Simulation summary

CuNbO3 (P21/c, no. 14) by DFT (r2SCAN) (remark: doubtful: two programs disagree under PBEsol) => median energy of optical excitations 3.356 eV
Zn4Ag4Bi3Sb (I4mm, no. 107) by DFT-PBEsol => DOS near E_F (about ±0.4 eV) 0.359 states/eV per atom
CoPtCu5 (R3m, no. 160) by EAM (force field) => volume per atom 12 Å3/atom
In6P4AsSb (P3m1, no. 156) by PET-MAD-S 1.6 (machine-learned potential) => G_Hill 26.68 GPa, Young's modulus (Voigt–Reuss–Hill average) 69.61 GPa, elastic stiffness c11 95.96 GPa, elastic stiffness c12 44.17 GPa, elastic stiffness c13 34.30 GPa, elastic stiffness c33 117.7 GPa
TaNbW2C3 (R3m, no. 160) by BLYP => computed bandgap 0.0 eV
MnP-type nickel monosilicide, +5.4% [001]/[100] shear strain by hybrid DFT (HSE06) => computed bandgap 0.0 eV; vs expt.: unstrained NiSi (Pnma): band gap = 0 eV (a metal, no gap)
NbSn4S8Se2 (P3m1, no. 156), +1.5% [11-20]/[0001] shear strain by r2SCAN+rVV10 => DOS near E_F (about ±0.4 eV) 0.153 states/eV per atom, E_strain 0.171 meV per atom, shear component of the stress tensor 0.155 GPa
WPtNi4Si6 (P4mm, no. 99) by DFT (r2SCAN) => volume per atom 12 Å3/atom